Simulation summary

In the lab, unstrained AlSb (F-43m) shows a volume of 28.86 Å³/atom (diffraction).
Task: estimate the PBE result for AlSb in F-43m (-1.5% biaxial strain in the (001) plane).
Answer: volume 30 Å³ per atom

Q: What does PBE0 give for zirconium silicate (ZrSiO4) in Cmmm, No. 65?
A: The calculated smallest direct gap is 3.788 eV.